formula  symmetry  case  functional  remark  result  observed
TaCoIr intermetallic  Cmcm  on the lattice of TaCoNi  r²SCAN+rVV10  -  average DOS within approximately ±0.2 eV of the Fermi level 0.719 states/eV per atom  -
Mn3Ga  Fm-3m  -  LDA (VWN)  not the ground state  average DOS within approximately ±0.2 eV of the Fermi level 1.449 states/eV per atom; average v_F 1.416 10⁵ m/s; spin polarisation in the vicinity of the Fermi level 56.72 %; highest spin magnetic moment among all atomic sites 2.897 μ_B  Mn3Ga (I4/mmm): ordered moment 2 μB (powder, for Mn, neutron diffraction)
Y3PdZn2 intermetallic  P4/mmm  +2.4% uniaxial strain along [001]  TM  -  average DOS within approximately ±0.2 eV of the Fermi level 0.738 states/eV per atom  -
Co3NiGe3Si  R3  -  optB86b-vdW  -  average DOS within approximately ±0.2 eV of the Fermi level 0.431 states/eV per atom  -
Pd7Cd intermetallic  Fm-3m  +2.4% biaxial strain in the (110) plane  HSE06  -  average DOS within approximately ±0.2 eV of the Fermi level 1.006 states/eV per atom; E_strain 10.34 meV per atom; average in-plane normal stress (+ tensile, − compressive) 4.505 GPa  -
Ni3AgCuGa3 intermetallic  Pmm2  at 12 GPa  LDA  -  average DOS within approximately ±0.2 eV of the Fermi level 0.454 states/eV per atom  -
vanadium tin germanide (V3SnGe5)  C2  -  r2SCAN  -  average DOS within approximately ±0.2 eV of the Fermi level 0.594 states/eV per atom  -
SmCo3B2  P6/mmm  -  PBEsol+SOC  -  average DOS within approximately ±0.2 eV of the Fermi level 1.801 states/eV per atom; highest spin magnetic moment among all atomic sites 5.213 μ_B; maximum on-site orbital magnetic moment (absolute value) 2.153 μ_B  -
LaRuPb intermetallic  P4/nmm  -  AM05  -  average DOS within approximately ±0.2 eV of the Fermi level 1.010 states/eV per atom  -
TiMnFePt  Pmmm  -2.4% uniaxial strain along [001]  r²SCAN+SOC  doubtful  average DOS within approximately ±0.2 eV of the Fermi level 0.560 states/eV per atom; highest spin magnetic moment among all atomic sites 3.388 μ_B; maximum on-site orbital magnetic moment (absolute value) 0.058 μ_B  -
TiMnPdCd intermetallic  Pmmm  -1.5% biaxial strain in the (010) plane  r2SCAN  doubtful  average DOS within approximately ±0.2 eV of the Fermi level 0.694 states/eV per atom; average v_F 3.551 10⁵ m/s; spin polarisation in the vicinity of the Fermi level -16.82 %; highest spin magnetic moment among all atomic sites 3.199 μ_B  -
Mo2Nb2CN3  P3m1  -  LDA  -  average DOS within approximately ±0.2 eV of the Fermi level 0.415 states/eV per atom  -
DyCuPb intermetallic  F-43m  -  PBEsol  -  average DOS within approximately ±0.2 eV of the Fermi level 2.810 states/eV per atom; average v_F 0.510 10⁵ m/s; spin polarisation in the vicinity of the Fermi level -93.05 %; G_VRH 31.83 GPa; VRH-averaged elastic modulus E 82.31 GPa; single-crystal elastic constant C11 123.4 GPa  -
Ti3C2N  Immm  at 6 GPa  vdW-DF3-opt2  -  average DOS within approximately ±0.2 eV of the Fermi level 0.261 states/eV per atom  -
KBiNb2O6  I-42m  -  PBEsol  -  average DOS within approximately ±0.2 eV of the Fermi level 0.330 states/eV per atom  -
TiCo intermetallic  Pm-3m  -1.2% uniaxial strain along [111]  LDA (VWN)  -  average DOS within approximately ±0.2 eV of the Fermi level 1.343 states/eV per atom; average v_F 3.297 10⁵ m/s; highest spin magnetic moment among all atomic sites 0.000 μ_B  -
W2Ni2Si3Ge  P4mm  +4.5% shear strain between [100] and [001]  LDA  -  average DOS within approximately ±0.2 eV of the Fermi level 0.737 states/eV per atom  -
titanium nitride (Ti4N5)  I4/m  -  PBEsol  -  average DOS within approximately ±0.2 eV of the Fermi level 0.220 states/eV per atom  -
niobium sulfide (NbS2)  R3m  -  rev-vdW-DF2  -  average DOS within approximately ±0.2 eV of the Fermi level 0.681 states/eV per atom  -
Cr2LaSiGeC  P4mm  -  HISS  -  average DOS within approximately ±0.2 eV of the Fermi level 0.217 states/eV per atom; spin polarisation in the vicinity of the Fermi level 41.80 %; highest spin magnetic moment among all atomic sites 2.627 μ_B  -
CaInSn intermetallic  P6_3/mmc  at 1 GPa  HSE06  -  average DOS within approximately ±0.2 eV of the Fermi level 0.260 states/eV per atom  -
Ni2Ag2Cu3Al3 intermetallic  Cm  -  MS0  -  average DOS within approximately ±0.2 eV of the Fermi level 0.378 states/eV per atom  -
tantalum tungsten molybdenum sulfide (TaWMoS6)  Cm  -1% biaxial strain in the (001) plane  rev-vdW-DF2  -  average DOS within approximately ±0.2 eV of the Fermi level 0.331 states/eV per atom; E_strain 1.898 meV per atom; average in-plane normal stress (+ tensile, − compressive) -1.518 GPa  -
Cd5Cu  P4/mmm  -  r2SCAN  -  average DOS within approximately ±0.2 eV of the Fermi level 0.347 states/eV per atom  -